First-principles data

compound	space group	system	theory	result	measured
cadmium thiogallate (Ga₂CdS₄)	-	-	r²SCAN+rVV10	enthalpy of formation -0.84 eV atom⁻¹	-
delafossite ScAgO₂	R3̄m, #166	-	GW (G0W0 from r²SCAN)	theoretical bandgap 3.70 eV	optical gap = 3.8 eV (powder, diffuse reflectance)
Al₃B₂P₅O₂₀	C2, #5	-	r2SCAN	total magnetic moment per atom 0.00 μ_B/atom	-
CdSbS₂Br	C2/m, #12	-	r²SCAN+rVV10	mass per unit volume 5.12 g/cm3; signed distance to the hull of all other phases (positive above) -19 meV per atom; E_coh per atom 3.00 eV atom⁻¹	-
Fe3GaAs	P-6m2	-	PBE	maximum local magnetic moment 2.20 μ_B; volume magnetization μ_0M 0.95 T; Fermi-level spin polarization magnitude 7 %; energy of the lowest non-ferromagnetic order relative to the ferromagnetic state 20 meV per magnetic atom	-
RhBaAs	P2₁3, #198	-	r2SCAN	mass per unit volume 6.99 g/cm3; signed distance to the hull of all other phases (positive above) -77 meV per atom; E_coh per atom 4.48 eV atom⁻¹; total DOS at the Fermi energy 0.27 per eV per atom	-
monoclinic In₂Ge₂O₇	-	-	PBE	enthalpy of formation -1.59 eV atom⁻¹	-
Au2I3Br	P-1	-	optB86b-vdW	mass per unit volume 7.21 g/cm3; signed distance to the hull of all other phases (positive above) 33 meV per atom	-
Cr₂KP₂	I4/mmm, #139	-	r²SCAN+rVV10	bulk modulus 43 GPa	-
Cu₂LiKTe₂	P3̄m1, #164	-	HSE06	theoretical bandgap 1.88 eV	-
In₇AuCaSr	P4mm, #99	-	r2SCAN	mass per unit volume 6.93 g/cm3; signed distance to the hull of all other phases (positive above) 29 meV per atom; E_coh per atom 2.85 eV atom⁻¹; total DOS at the Fermi energy 0.21 per eV per atom	-
IrSrBaH₅	P4/nmm, #129	-	r2SCAN	mass per unit volume 5.77 g/cm3; signed distance to the hull of all other phases (positive above) 11 meV per atom; E_coh per atom 3.51 eV atom⁻¹	-
TlCsCl₂	Fm3̄m, #225	-	r²SCAN+rVV10	theoretical bandgap 4.26 eV	-
Fe₃NiO₆	R3, #146	-	r²SCAN+U	enthalpy of formation -1.48 eV atom⁻¹	-
RbSb(AsO4)2	P-3	-	r²SCANh	theoretical direct band gap 4.50 eV; theoretical E_g (with SOC) 4.32 eV; mass per unit volume 4.19 g/cm3; signed distance to the hull of all other phases (positive above) -12 meV per atom	-
ReKO₄	Cmcm, #63	-	r²SCAN+rVV10	theoretical direct band gap 4.66 eV	-
CaPdO3	R-3	-	r²SCAN+rVV10	mass per unit volume 5.20 g/cm3; signed distance to the hull of all other phases (positive above) 78 meV per atom; E_coh per atom 4.71 eV atom⁻¹	-
LuTlF₆	Amm2, #38	-	optB86b-vdW	enthalpy of formation -3.00 eV atom⁻¹	-
Rb₂Si₂C₈O₅	R3, #146	-	r²SCAN+rVV10	mass per unit volume 2.86 g/cm3; E_coh per atom 6.55 eV atom⁻¹; total DOS at the Fermi energy 0.003 per eV per atom	-
CsCuNiF6	Imma	-	r²SCAN+U	current spin polarization along the optimal direction 0.0 %; largest altermagnetic splitting between spin-up and spin-down bands 0.00 eV; avg. altermagnetic splitting ΔE_avg 0.000 eV; energy of the lowest non-altermagnetic order relative to the lowest altermagnetic order -13.6 meV per magnetic atom	-
InNi₂SbO₆	R3, #146	-	r2SCAN	enthalpy of formation -1.50 eV atom⁻¹	-
YNiAl2	Cmcm	-	r2SCAN	mismatch between the occupied parts of the Ni d band and the palladium d band 0.94 eV	-
Pd₂OF₂	I4₁/amd, #141	-	r2SCAN	mass per unit volume 4.72 g/cm3; signed distance to the hull of all other phases (positive above) 107 meV per atom; E_coh per atom 3.53 eV atom⁻¹	-
Ni₂CuO₃	C2/c, #15	-	r²SCAN+U	current spin polarization along the optimal direction 0.0 %; largest altermagnetic splitting between spin-up and spin-down bands 0.00 eV; avg. altermagnetic splitting ΔE_avg 0.000 eV; energy of the lowest non-altermagnetic order relative to the lowest altermagnetic order -0.9 meV per magnetic atom	-
FePb₂BaO₆	R3, #146	-	a learned potential, which relaxed it where DFT didn't	volume from machine-learning force field relaxation without DFT refinement 13.41 Å³/atom; formation energy after relaxation with a machine-learned potential only -1.563 eV atom⁻¹; distance to the convex hull for the structure optimised solely with a machine-learnt potential 111 meV per atom	-
CsBi	P21/c	-	HSE06	theoretical direct band gap 0.83 eV; theoretical E_g (with SOC) 0.55 eV	-
Ni₅Co₁₂Y₂	C2/m, #12	-	r2SCAN	total magnetic moment per atom 1.21 μ_B/atom	-
Sn₄LiCs₃	P4̄m2, #115	start: r²SCAN	G0W0 from r²SCAN	lowest direct QP gap from one-shot GW starting from r2SCAN 1.19 eV; ΔE_g (direct minus fundamental, G0W0 from r²SCAN) 0.17 eV	-
tolovkite (IrSbS)	P213	-	vdW-DF3-opt2	V/N 18.7 Å³/atom	IrSbS (Pca21): volume = 18.23 Å³/atom (diffraction)
Pb₂SeS	R3̄m, #166	-	HSE06 with spin-orbit coupling	E_g (HSE06+SOC) 0.22 eV; valence-band-edge spin splitting calculated with HSE06 0.000 meV; Rashba parameter at the valence band maximum (HSE06) 0.00 eV Å; spin splitting at the bottom of the conduction band with the HSE06 hybrid functional 0.000 meV; Rashba spin-orbit coupling parameter at the bottom of the conduction band in HSE06 0.00 eV Å; valence-band-edge valley splitting calculated with HSE06 0.000 meV	PbS0.5Se0.5 (alloy, Fm-3m): band gap = 0.33 eV (300 K)
AlNaSiS₄	I4̄, #82	-	HSE06	theoretical direct band gap 4.94 eV; mass per unit volume 2.14 g/cm3	-
CdCu₂O₄	Fd3̄m, #227	-	r²SCAN+rVV10	maximum local magnetic moment 1.02 μ_B; volume magnetization μ_0M 0.60 T; energy of the lowest non-ferromagnetic order relative to the ferromagnetic state 6 meV per magnetic atom	-